formula & space group & case & experimental value & method & remark & result \\
\hline
Sr$_{3}$Ge$_{2}$As$_{4}$ & #14 & ε$_{biax}$ = +1% in the (001) plane & unstrained Sr3Ge2As4 (P21/c): volume 27.21 Å³/atom (diffraction) & PET-MAD-S 1.6 (machine-learned potential) & - & volume 28 Å³ per atom \\
antifluorite Li$_{2}$Te & - & pressure: 4 GPa & - & DFT (PBEsol) & without LO-TO splitting & highest zone-center phonon frequency 356 cm⁻¹ \\
AgLiSe & #4 & ε$_{biax}$ = +1.5% in the (001) plane & - & DFT (PBE) & - & theoretical band gap 0.0 eV \\
AlB$_{3}$As$_{4}$ & #44 & - & - & PET-MAD-S 1.6+D3(BJ) (machine-learned potential) & doubtful: it relaxed to a cell whose proportions differ from the given one's by over 8% & lowest optical phonon at the zone centre (negative if imaginary) -125.5 cm⁻¹ \\
brownmillerite Sr2In2O5 & Ima2 & +1.6% uniaxial strain along [100] & - & r2SCAN meta-GGA & doubtful & hole mass (harmonic mean over directions) 0.729 m_e \\
Al$_{2}$GaYN$_{4}$ & #111 & sheared by +3.6% between the [110] and [001] axes & - & DFT (PBEsol) & - & mean distance to the nearest neighbour 1.963 Å; shortest distance from Al to its first shell of neighbours 1.922 Å; longest distance from Al to its first shell of neighbours 1.939 Å \\
AlInYN$_{3}$ & #12 & - & - & PET-OMAD-S (machine-learned potential) & without LO-TO splitting & highest zone-center phonon frequency 710 cm⁻¹ \\
Li$_{2}$CeP$_{2}$ & #129 & - & - & DFT (PBEsol) & - & theoretical band gap 0.0 eV \\
GeSi5 & Amm2 & - & - & DFT (PBEsol) & doubtful: it includes the strain energy of another functional's geometry & formation energy 0.0 eV per atom \\
AlY$_{2}$N$_{3}$ & #71 & - & - & PET-MAD-S 1.6 (machine-learned potential) & - & volume 13 Å³ per atom \\
SnZrSe$_{4}$ & - & ultrathin sheet, -1.2% in-plane uniaxial strain perpendicular to the shortest lattice vector & - & DFT (PBEsol) & - & work function 5.9 eV \\
SnCd$_{7}$ & #123 & sheared by +1.5% between the [001] and [100] axes & - & r2SCAN meta-GGA & - & mean distance to the nearest neighbour 3.114 Å; shortest distance from Sn to its first shell of neighbours 3.161 Å; longest distance from Sn to its first shell of neighbours 3.268 Å \\